Compound	Symmetry	Method	Result	measured
MgPd14Bi	P4/mmm, no. 123	DFT-r2SCAN	mean Bader effective charge QB of Mg 1.62 e; mean Bader effective charge QB of Pd -0.17 e; mean Bader effective charge QB of Bi 0.75 e	-
Zn2Ga6Al	R3, no. 146	DFT-r2SCAN	imaginary part of the dielectric constant due to interband transitions at 3 eV 8.3; imaginary part of the dielectric constant due to interband transitions at 5 eV 2.2	-
CaLaCrTiO6	Pc	DFT-HSE06	calculated bandgap energy 3.61 eV	-
ThSi2-type BaGe2	I4_1/amd, no. 141	DFT-r2SCAN	unscreened intraband plasma energy 2.76 eV; lowest principal unscreened plasma frequency 2.34 eV; first (lowest) plasmon energy 11.74 eV; Q_LSP (−ε′/ε″) at 633 nm 0.22; opaque-surface solar absorptance α_sol 50 %; light transmittance τv of a 10 nm layer 45 %	-
K2CuBr2Cl2	Fmmm	r2SCAN+rVV10 shifted to the HSE06 gap	refractive index n along [100] at λ = 589 nm 1.61; RI at 589 nm (along b) 2.06; refractive index n in the crystallographic c direction at λ = 589 nm 1.99	-
LaP5O14	P1	r2SCAN shifted to the HSE06 gap	refractive index at 52° from [001] at a wavelength of 589 nm 1.57; refractive index at 38° from [001] at a wavelength of 589 nm 1.58; index of refraction at 589 nm along a principal axis tilted 31° from a 1.59	-
Y2Cu2Sn3	Cmcm	DFT-r2SCAN	5p-projected electron count per Sn site in the occupied bands 3.0; centroid of the occupied Sn 5p PDOS (EF = 0) -3.16 eV	-
Sr6Pd3Zn	P21/m	DFT-r2SCAN	bare plasma frequency ωpl 1.74 eV; square root of the mean-square Fermi velocity 2.79 ×10⁵ m/s; ρ0 × λ 50.0 ×10⁻¹⁶ Ω m²; lowest Drude plasma frequency 1.49 eV; Drude plasma energy (maximum over directions) 1.86 eV; product of resistivity and electron mean free path along the most favourable axis 43.4 ×10⁻¹⁶ Ω m²	-
Mn4AuAlC2	P-6m2, no. 187	DFT-r2SCAN	largest sphere-integrated spin magnetisation 2.71 μ_B; average spin splitting within 1 eV below the valence band maximum 0.031 eV; mean spin-splitting energy over the first 1 eV of the unoccupied bands 0.022 eV; maximum current spin polarization 0.0 %; total energy of the lowest non-AM ordering minus that of the lowest AM ordering 1.0 meV per magnetic atom	-
LaRuIn	Pnma, no. 62	DFT-r2SCAN	mean Bader effective charge QB of La 1.26 e; mean Bader effective charge QB of Ru -1.21 e; mean Bader effective charge QB of In -0.05 e	-
La2AgAl3	P6_3/mmc, no. 194	DFT-r2SCAN	mean Bader effective charge QB of La 1.07 e; mean Bader effective charge QB of Ag -1.24 e; mean Bader effective charge QB of Al -0.30 e	-
Bi2O2BrCl	P4mm, no. 99	DFT-HSE06	calculated bandgap energy 3.28 eV	-
La4N2Se3	C2/m	r2SCAN+rVV10	calculated bandgap energy 1.45 eV	-
CaV2(HPO4)(PO4)2	P2_1/c, no. 14	r2SCAN+U	Vzz(Ca) 2.54 ×10²¹ V/m²; quadrupole asymmetry parameter for calcium 0.25; Ca quadrupolar coupling magnitude 2.50 MHz; highest nuclear quadrupole resonance frequency of calcium 0.533 MHz; Vzz(H) 2.57 ×10²¹ V/m²; quadrupole asymmetry parameter for hydrogen 0.19	-
C11H9Br3Cu2N2O2	P-1, no. 2	DFT-HSE06	calculated minimum direct band gap 2.99 eV	-
K3NpO4(OH)2·2H2O	P2_1/c, no. 14	r2SCAN shifted to the HSE06 gap	refractive index at 43° from [001] at a wavelength of 589 nm 1.61; RI at 589 nm (along b) 1.74; index of refraction at 589 nm along a principal axis tilted 14° from a 1.78	-
CaAu3Ge	I4mm	DFT-r2SCAN	mean interband ε″ (800–2500 nm) 21	-
BaFe2Se3	Pmc21	r2SCAN+rVV10	calculated bandgap energy 1.03 eV	BaFe2Se3 (Pnma): band gap 0.25 eV (single crystal, 300 K, optical conductivity onset from reflectivity)
Zr2FeZn	P4/mmm, no. 123	DFT-r2SCAN	mean interband ε″ (800–2500 nm) 33	-
CrS2	Fd-3m	DFT-r2SCAN	imaginary part of the dielectric constant due to interband transitions at 0.5 eV 56; imaginary part of the dielectric constant due to interband transitions at 0.75 eV 26; imaginary part of the dielectric constant due to interband transitions at 1 eV 9.5; imaginary part of the dielectric constant due to interband transitions at 1.25 eV 6.3; imaginary part of the dielectric constant due to interband transitions at 1.5 eV 5.1; imaginary part of the dielectric constant due to interband transitions at 2 eV 4.5	-
Y2Zn6Al	C2/m, no. 12	DFT-r2SCAN	maximum ρλ over the transport axes 15.9 ×10⁻¹⁶ Ω m²	-
Tl2AgICl4	P2/m, no. 10	r2SCAN+rVV10 shifted to the HSE06 gap	index of refraction at 589 nm along a principal axis tilted 45° from a 2.08; RI at 589 nm (along b) 2.11; refractive index at 24° from [001] at a wavelength of 589 nm 3.00	-
Tl3Cu2PdBr8	P-3m1, no. 164	DFT-HSE06	calculated Eg (one spin channel) 1.06 eV	-
CaIrO3	P6_322, no. 182	DFT-r2SCAN	spontaneous magnetization 0.085 T; degree of spin polarisation at the Fermi energy -63 %	CaIrO3 (Cmcm): saturation moment per atom 0.008 μB (polycrystal, 5 K, SQUID magnetometry)
CaPt2InSn	P2_1/m, no. 11	DFT-r2SCAN	E_form -0.81 eV per atom	-
BiNiO3	R3, no. 146	r2SCAN+U	average QTAIM atomic volume of Bi 15.4 Å^3; average QTAIM atomic volume of Ni 9.0 Å^3; average QTAIM atomic volume of O 12.4 Å^3	-
Cs2SrTiCl6	Fm-3m, no. 225	r2SCAN+U+rVV10	electron density-of-states effective mass 2.2 m_e; electron effective density of states (Nc) at 300 K 7.9e+19 cm^-3; gap to the next-higher conduction band in the same spin channel 0.70 eV; hole mass 14 m_e; hole density-of-states effective mass 9.1 m_e; effective density of states at the valence band edge at 300 K 6.9e+20 cm^-3	-
Rb3SmHo2Te6	C2/m	r2SCAN+rVV10 shifted to the HSE06 gap	refractive index n (λ → ∞) 2.47; optical permittivity ε_opt 6.11; index of refraction at 589 nm 2.76; long-wavelength birefringence 0.155; birefringence (λ = 589 nm) 0.280; direct-transition absorption onset at α = 1 × 10⁴ cm⁻¹ 2.86 eV	-
yellow-phase RbSnI3	Pnma	r2SCAN+rVV10	shear elastic modulus 7.9 GPa; modulus of elasticity 20.5 GPa; Poisson's ratio (μ) 0.30; mass density 4.71 g/cm³; bulk modulus −V(∂P/∂V) 16.7 GPa; A^U 0.87	-
Ca2Co2CP2	C2/m, no. 12	DFT-r2SCAN	mean Bader effective charge QB of Ca 1.41 e; mean Bader effective charge QB of Co 0.18 e; mean Bader effective charge QB of C -1.12 e; mean Bader effective charge QB of P -1.03 e	-
Sr2CaCu2O4Cl2	I4/mmm, no. 139	r2SCAN+U	distance to the convex hull 7 meV atom⁻¹; mass density 4.66 g/cm³	-
Ba8AuBi5	I-4	DFT-HSE06	calculated bandgap energy 1.02 eV	-